DFT results

BiSeCl (P3m1) | DFT-LDA (remark: without LO-TO splitting) | highest zone-center phonon frequency: 193 cm⁻¹
BaSr2CaSe4 (P2/m), -1% uniaxial strain along [100] | PET-OMAD-S+D3(BJ) (machine-learned potential) (remark: without LO-TO splitting) | highest zone-center phonon frequency: 192 cm⁻¹
KAgCdSeS (P-1) | r2SCAN meta-GGA (remark: without LO-TO splitting) | highest zone-center phonon frequency: 337 cm⁻¹
Zn3STe2 (P63mc) | r2SCAN meta-GGA (remark: without LO-TO splitting) | highest zone-center phonon frequency: 323 cm⁻¹
D019 Mn3Sn | SevenNet-l3i5 (machine-learned potential) (remark: without LO-TO splitting) | highest zone-center phonon frequency: 245 cm⁻¹
HgZnTe2 (I-42d) | HSE06 hybrid DFT (remark: without LO-TO splitting) | highest zone-center phonon frequency: 175 cm⁻¹
tetragonal calcium tungsten oxide, +1.5% uniaxial strain along [001] | DFT (PBEsol) (remark: without LO-TO splitting) | highest zone-center phonon frequency: 906 cm⁻¹ [experiment: unstrained CaWO4 (I41/a): highest zone-centre phonon 910 cm⁻¹ (spontaneous Raman)]
La3P2O (Immm) | HSE06 hybrid DFT (remark: without LO-TO splitting) | highest zone-center phonon frequency: 294 cm⁻¹